Computed values

compound, symmetry, case, theory, ΔEf [eV atom⁻¹], experiment
LiSc₂Re₃, "P6₃/mmc, No. 194", -, r2SCAN, -0.15, -
Cs2HgI4, Fd-3m, -, r2SCAN+rVV10, -1.08, -
CsTaCl₆, "C2/c, No. 15", -, r2SCAN, -1.85, "CsTaCl6 (phase not stated): formation enthalpy = -1410 kJ/mol (single crystal, 298 K)"
K₂Cr₃F₉, "P1, No. 1", -, r2SCAN+U, -2.93, -
TiNi₂Si₂, "I4/mmm, No. 139", -, r2SCAN+rVV10, -0.66, -
V2ClF5, Imm2, -, r2SCAN, -2.96, -
VSbO4, P1, -, r2SCAN+rVV10, -2.08, -
Cs2V5O13, I4mm, -, r2SCAN+U, -2.42, -
BeSO₄, "Pc, No. 7", -, HSE06, -1.92, "BeSO4 (α, I-4): formation enthalpy = -288.05 kcal/mol, or -2.0818 eV/atom (298 K)"
SnSe, "P3m1, No. 156", -, vdW-DF-cx, -0.35, SnSe (Pnma): formation enthalpy = -92 kJ/mol (298 K)
AuTeCl, "P-3, No. 147", -, r2SCAN+D4, -0.35, -
Al₃SbSe₄, "C2/m, No. 12", -, r2SCAN+rVV10, -0.81, -
pyrite-type RhO₂, -, -, r2SCAN, -0.90, "RhO2 (P42/mnm): formation enthalpy = -244.9 kJ/mol (powder, 298.15 K, solid-state EMF cell)"
Cs4BaS3, Pm, no spin, r2SCAN, -1.45, -
NiPdO₂, "R-3m, No. 166", -, PBE, -0.67, -
Li₄BO₂I₃, "P1, No. 1", -, PBE, -1.64, -
NaMn₃Fe₂S₆, "C2, No. 5", -, r2SCAN, -0.93, -
Sr₂Ag₉Ga₈, "R-3m, No. 166", -, r2SCAN, -0.17, -
Sn₃Ge₂Br₈, "P-3m1, No. 164", -, r2SCAN+rVV10, -0.66, -
Li₅Mn₃F₁₂, "P-1, No. 2", -, r2SCAN+U, -3.01, -
SrNiTeO6, P6322, -, r2SCAN+U, -1.66, -
KTlPbO₂, "C2/m, No. 12", -, r2SCAN+rVV10, -1.20, -
UNi₄Al, "Cmmm, No. 65", -, r2SCAN, -0.39, -
Li5Ir2Sn, Pn-3m, -, r2SCAN, -0.22, -
MgAl₂S₄, "P-42c, No. 112", -, r2SCAN, -1.29, -
BaAl₂Te₄, "P4/nbm, No. 125", -, PBE, -0.91, -
MgPd₄P₂, "Cmmm, No. 65", -, r2SCAN+rVV10, -0.58, -
CsCoMn2O6, C2/m, -, r2SCAN+U, -1.81, -
TlBi₂O₄I, "P4/mmm, No. 123", -, r2SCAN+rVV10, -1.12, -
Hg₂OF₂, "Cmcm, No. 63", -, r2SCAN, -1.15, -
K₂CoMnO₄, "I-4, No. 82", -, r2SCAN, -1.71, -
GaV4Se8, R3m, -, PBE, -0.73, -